{"compound": "tetragonal Tl2CdSnSe4", "space_group": "I-42m", "method": "PBE", "lattice parameter a [Å]": 8.261, "lattice parameter c [Å]": 6.994, "observed": "a = 8.048, c = 6.857 Å (X-ray diffraction)"}
{"compound": "gamma-trigermanium tetranitride", "space_group": "Fd-3m", "method": "PBE0", "lattice parameter a [Å]": 8.189, "observed": "a = 8.213 Å (powder, X-ray diffraction)"}